First-principles data

DFT-r2SCAN predicts that calcite-type gallium borate has a volume of 8.6 Å³ per atom. Experiment gives it a volume of 8.53 Å³/atom (100 K, diffraction).